Task: estimate the DFT (PBE) result for PdNiGeSi (Pmc2<sub>1</sub>, No. 26).
Answer: electronic density of states near the Fermi level (within about 0.2 eV) 0.267 states/eV per atom

Task: estimate the DFT (PBE) result for a (101) slab of BaZn<sub>2</sub>As<sub>2</sub> (film thickness ~12 Å, plane indexed on the ordered lattice, Bi replacing the outermost As atoms).
Answer: vacuum work function 3.6 eV

Q: What does DFT-LDA give for S on the P site in CdPSe<sub>3</sub> (R-3, No. 148) (25% S doping) (remark: doubtful)?
A: The total spin magnetic moment of the cell is 0.211 Bohr magnetons and the largest single-site spin moment (m<sub>max</sub>) is 0.024 Bohr magnetons.

Task: estimate the DFT-LDA result for beta-Co.
Answer: electronic density of states near the Fermi level (within about 0.2 eV) 1.219 states/eV per atom, average electron speed at the Fermi level 3.541 10⁵ m/s, spin polarisation in the vicinity of the Fermi level -66.44 % and largest single-site spin moment (m<sub>max</sub>) 1.540 Bohr magnetons
In the lab, Co (cubic close-packed (fcc), nanocrystalline, Fm-3m) shows an ordered moment of 1.8 μB (film, 21.6 nm, for Co, 300 K, SQUID magnetometry).

Task: estimate the DFT (PBE) result for the (010) surface plane of LuSc<sub>2</sub>N<sub>3</sub> (Immm, No. 71) (slab thickness = 9.2 Å).
Answer: mean nearest-neighbour distance 2.228 angstrom, vertical distance between the film's topmost and bottommost nuclei 6.913 angstrom and shortest interatomic distance 2.209 angstrom

Task: estimate the DFT-LDA result for the (11-20) surface plane of NiSnSb<sub>2</sub> (R3m, No. 160) (slab thickness = 8.3 Å).
Answer: vacuum work function 4.7 eV

Q: What does DFT (PBE) give for the (010) surface plane of CoWP (Pnma, No. 62) (slab thickness = 5.6 Å)?
A: The E<sub>surf</sub> is 2.4 J/m^2.

Q: What does MACE-MPA-0 (machine-learned potential) give for Fe on the Ni site (site 5 of 5) in Pt<sub>3</sub>Ni<sub>5</sub>Si<sub>8</sub> (Pm, No. 6) (site fraction 1/10)?
A: The substitution energy E<sub>sub</sub> is 0.0 eV.

Q: What does r2SCAN+rVV10 give for a freestanding sheet of ZrSnS<sub>4</sub> (P2/m, No. 10) (1-layer)?
A: The cleavage energy is 0.3 J/m^2.

Task: estimate the r2SCAN+rVV10 result for a sheet of MnCrAl2O4Cl4 (Fmm2) (2 layers).
Answer: largest single-site spin moment (m<sub>max</sub>) 3.298 Bohr magnetons

Q: What does DFT (PBE) give for a neutral Al vacancy (site 2 of 2) in GaAl4N5 (C2/m) (30-atom cell, from the pure elements)?
A: The E<sub>f</sub> is 6.9 eV.

Q: What does DFT (PBEsol) give for the (11-20) surface plane of RhPt (R-3m, No. 166) (slab thickness = 6.8 Å)?
A: The mean nearest-neighbour distance is 2.611 angstrom, the vertical distance between the film's topmost and bottommost nuclei is 5.290 angstrom and the shortest interatomic distance is 2.568 angstrom.

Task: estimate the MS2 result for Sc<sub>2</sub>FeCoRh<sub>2</sub> (C2/m, No. 12).
Answer: total magnetic moment per atom 0.6 Bohr magnetons per atom

Task: estimate the SCAN result for the (100) surface of β-Ga2O3 (C2/m) (18.2 Å film).
Answer: computed VBM–CBM gap 2.5 eV
Measurements on bulk Ga2O3 (β, C2/m) find an optical gap of 4.7 eV (single crystal, (100) face, UV transmission).

Q: What does PET-MAD-S 1.6 (machine-learned potential) give for In on the Sn site (4-fold site) in Sn<sub>2</sub>Si<sub>4</sub>C<sub>5</sub>Ge (Pm, No. 6) (site fraction 1/4)?
A: The substitution energy E<sub>sub</sub> is -0.4 eV.

Q: What does PET-MAD-S 1.6 (machine-learned potential) give for Zn substituting for Pt in PtNi3Al4 (C2/m) (1 in 4)?
A: The substitution energy E<sub>sub</sub> is 1.7 eV.

Q: What does SevenNet-l3i5+D3(BJ) (machine-learned potential) give for a neutral O interstitial in Se (P3121) (27-atom cell, from the pure elements)?
A: The E<sub>f</sub> is -0.1 eV.

Q: What does vdW-DF-C09 give for a freestanding sheet of Sb<sub>2</sub>SeTe<sub>2</sub> (R3m, No. 160) (1-layer)?
A: The cleavage energy is 0.5 J/m^2.

Task: estimate the DFT (r2SCAN) result for ordered W<sub>0.25</sub>Mo<sub>0.75</sub>O<sub>3</sub> (Cm, No. 8) (remark: doubtful).
Answer: effective mass of electrons 0.87 m₀

Q: What does SCAN give for a (110) film of Au2Al (about 9 Å thick) (remark: doubtful)?
A: The electronic density of states near the Fermi level (within about 0.2 eV) is 0.234 states/eV per atom.

Task: estimate the PBE+D3(BJ) result for the (0001) surface plane of hcp Zn (P6<sub>3</sub>/mmc, No. 194) (slab thickness = 9.8 Å).
Answer: E<sub>surf</sub> 0.8 J/m^2
Measurements on it find a surface energy of 0.4 J/m² (single crystal, (0001) face, 298 K, approximate value, cleavage).

Task: estimate the PBE+D3 result for the (11-20) surface plane of ordered Cd<sub>0.75</sub>Zn<sub>0.25</sub>S<sub>0.5</sub>Se<sub>0.5</sub> (R3m, No. 160) (slab thickness = 6.2 Å).
Answer: ionization energy 5.8 eV

Task: estimate the DFT (PBEsol) result for In2BrI (Amm2).
Answer: volume 32 Å³ per atom

Q: What does DFT (PBEsol) give for Al on the Si site in ZnSiO<sub>3</sub> (R32, No. 155) (25% Al doping)?
A: The length of lattice vector a is 4.923 angstrom, the c-axis lattice parameter is 12.95 angstrom, the ⟨d<sub>NN</sub>⟩ (dopant site, 6-fold coordination) is 1.926 angstrom and the atomic volume change ΔΩ/Ω<sub>0</sub> is 1.337 %.